Computed values

perovskite-type GdRh3B
functional: r2SCAN meta-GGA
average volume per atom: 14.7 Å3/atom
experiment: volume = 14.64 Å³/atom (diffraction)

rhombohedral MgZrO3 (R-3)
functional: r2SCAN meta-GGA
heat of formation: -3.36 eV/atom